First-principles data

Calculations on ordered MoSe1.5Te0.5 (P3m1) (-1% uniaxial strain along [11-20]) with PBE+D3(BJ) yield a lowest optical phonon frequency at Γ (imaginary shown as negative) of 30.37 cm-1.
Calculations on KW2O4 (Fd-3m) (at 3 GPa) with DFT-PBEsol yield an average volume per atom of 13.6 Å³/atom.
With DFT-PBEsol, we obtain for LaTa3O9 (C2/m) an average volume per atom of 14.0 Å³/atom. In experiments on LaTa3O9 (Pnma), the volume is 12.11 Å³/atom (diffraction).
Calculations on 2H-SiC (P63mc) with GW (G0W0@PBE) yield a calculated lowest direct band-gap energy E_dir of 4.999 eV. In experiments on SiC (3C, F-43m), the smallest direct gap is 6.0 eV (298 K).